{"formula": "h-BN-type MgO", "xc": "HSE06", "E_form [eV per atom]": -2.75, "lab value": "MgO (Fm-3m): formation enthalpy -601.7 kJ/mol (298 K, Kubaschewski thermochemical tables)"}